PBE+D3(BJ) predicts that LiMo3S6 (P-3m1) (at 3 GPa) has an average volume per atom of 15 Å^3/atom.
rVV10 predicts that FeTaS2Se2 (P-6m2) has a formation energy from the elements of -0.7 eV/atom.
PET-OMAD-S (machine-learned potential) predicts that SnSi9 (Imm2) has a Hill shear modulus of 43.02 GPa, a Hill Young's modulus E_H of 109.6 GPa, a ν_VRH of 0.273, a Vickers hardness H_V from an empirical formula of 6.496 GPa, a polycrystalline longitudinal sound velocity of 6.885 km/s and a polycrystalline shear wave velocity of 3.845 km/s.
GGA-PBEsol gives ordered Si0.5Ge2.5N4 (Pm) (biaxial ε_∥ = -1%, (010) plane) a calculated band gap E_g of 2.7 eV.
PET-OMat-S (machine-learned potential) predicts that IrAgCu2 (Pmm2) has a formation energy from the elements of 0.2 eV/atom.
SevenNet-l3i5 (machine-learned potential) gives SnSi5 (P3m1) an elastic stiffness coefficient c44 of 33.59 GPa.
WC predicts that Pb2FeTaO6 (P4/mmm) (remark: not the ground state; doubtful: it includes the strain energy of another functional's geometry) has a formation energy from the elements of -1.8 eV/atom.
r²SCAN predicts that LuAlO3 (R32) has a formation energy from the elements of -3.4 eV/atom.
GGA-PBEsol gives FeNiB2 (Cm) a calculated density of 7.343 g/cm3, an average nearest-neighbor distance of 1.943 Å, a cell parameter a of 7.848 Å, a unit-cell parameter b of 6.028 Å, a c-axis length of 5.207 Å and a conventional-cell β of 90.92 °.
GGA-PBE gives Cd2Zn3S4Se (R3m) (remark: doubtful: it includes the strain energy of another functional's geometry) a formation energy from the elements of -0.7 eV/atom.
WC gives NaCuSe (P4/nmm) (ε_[110] = -1.2%, uniaxial) a calculated band gap E_g of 0.0 eV.
GFN1-xTB (tight binding) predicts that ordered Ge0.5Si2.5N4 (Pm) (ε_[010] = +1%, uniaxial) has a calculated E_g^dir of 4.123 eV.
PBE0@PBE gives ordered NaCl0.5Br0.5 (R-3m) (biaxial ε_∥ = +2%, (10-10) plane) a calculated E_g^dir of 5.922 eV.
PBEsol+D3(BJ) gives AgAuF4 (I4/mcm) (-2% biaxial strain in the (001) plane) a calculated band gap E_g of 0.8 eV.
GGA-PBE predicts that brookite (TiO2) (ε_[010] = -1.5%, uniaxial) has an average volume per atom of 11 Å^3/atom. In the lab, unstrained TiO2 (Pbca) shows a volume of 10.72 Å³/atom (diffraction).
mBJ gives Ca4SnPbO8 (P2/m) an electron effective mass m* of 0.74 mₑ.
PW91 gives an atomically thin sheet of SnSeTe (biaxially strained in plane by +3.6%) (remark: doubtful) a CBM depth below vacuum of 5.4 eV.
r²SCAN gives HfTiB4 (P6/mmm) a min. optical phonon freq. at Γ (imag. as negative) of 224.1 cm⁻¹.
HSE predicts that In3GaP2As2 (Cm) (-1.6% biaxial strain in the (010) plane) has a calculated band gap E_g of 0.8 eV.
GGA-PBE predicts that TiFeCoPt (P4mm) has a formation energy from the elements of -0.4 eV/atom.
DFT-LDA predicts that ordered MgS0.5Se0.5 (P4/mmm) (ε_[110] = +0.75%, uniaxial) has a hole conductivity effective mass (directional harmonic mean) of 0.399 mₑ.
DFT-LDA gives ordered Ta0.5Nb0.5N (P2/m) a DOS near E_F (about ±0.4 eV) of 0.421 states/eV per atom.
PET-OMAD-S (machine-learned potential) gives In3Sb2As (I-4m2) an average volume per atom of 32 Å^3/atom.
r2SCAN+rVV10 gives TaMo3S8 (Pmm2) a calculated band gap E_g of 0.0 eV.